DFT results

Sn3Au3CuIn2 [P3m1] | r2SCAN | theoretical energy gap: 0.00 eV
ordered Pt2CdIn0.5Ga0.5 [P4/mmm] | PET-MAD-S 1.6 (machine-learned potential) | cell volume per atom: 16.6 Å³ per atom
Bi4In4HgTe [R3m] | r2SCAN | density: 7.066 g/cm³ | average nearest-neighbor distance ⟨d_NN⟩: 2.890 Å | cell parameter a: 4.770 Å | unit-cell parameter c: 58.08 Å | mean Bi-site bond distance (CN = 4): 2.917 Å
Ni5Pd4PtFe2 [Pm], +0.75% (001) biaxial strain | EAM (force field) | cell volume per atom: 12.8 Å³ per atom
rammelsbergite (nickel diarsenide) [Pnnm], +0.75% (001) biaxial strain | r²SCAN+rVV10 | cell volume per atom: 16.2 Å³ per atom [expt.: unstrained NiAs2 (Pnnm): volume 16.29 Å³/atom (diffraction)]
barium titanium selenide [P63/mmc], uniaxially strained by +1% along [0001] | r2SCAN | average lateral strain: -0.160 %
Sn4AgAuNi2 [P2/m] | r2SCAN | cell parameter a: 5.376 Å | b: 4.101 Å | unit-cell parameter c: 7.124 Å | density: 9.483 g/cm³ | average nearest-neighbor distance ⟨d_NN⟩: 2.633 Å | lattice angle β of the conventional cell: 90.03 degrees
Bi2TeO6 [Cmce], uniaxially strained by -1% along [010] | DD-r²SCANH | theoretical minimum direct band gap: 3.181 eV
C10H8I2N2Pt [C2/c], P = 4 GPa | r2SCAN (remark: doubtful) | harmonic average of the effective mass of holes over crystal directions: 2.141 m_e
Sn2PdSc [P4/nmm] | PBEsol | cell volume per atom: 20.4 Å³ per atom
beta-BFO [Pnma] | r2SCAN (remark: not the ground state) | cell parameter a: 5.681 Å | b: 7.816 Å | unit-cell parameter c: 5.444 Å | density: 8.595 g/cm³ | average nearest-neighbor distance ⟨d_NN⟩: 2.087 Å | shortest Fe–neighbor distance in the first coordination shell: 2.035 Å [expt.: BiFeO3 (rhombohedral R3c): density 8.33 g/cm³ (powder, X-ray density, XRD Rietveld)]
Ta2WB6 [R-3m], +1% uniaxial strain along [11-20] | WC | D(E) averaged from about 0.2 eV below to about 0.2 eV above E_F: 0.373 states/eV per atom
Fe6Mn [C2/m], uniaxially strained by +3% along [010] | N12 (remark: not the ground state; doubtful) | net magnetization: 0.74 μB/atom
GaIn2As3 [C2/m] | PBEsol | D(E) averaged from about 0.4 eV below to about 0.4 eV above E_F: 0.329 states/eV per atom
SnCoAg2S4 [I-4], -0.5% (001) biaxial strain | MACE-MPA-0 (machine-learned potential) | cell volume per atom: 22.8 Å³ per atom
LiNbO3-type zinc metatitanate, +2.25% [0001]/[1-100] shear strain | B1WC | theoretical minimum direct band gap: 4.409 eV [expt.: unstrained ZnTiO3 (R-3): band gap 3.1 eV]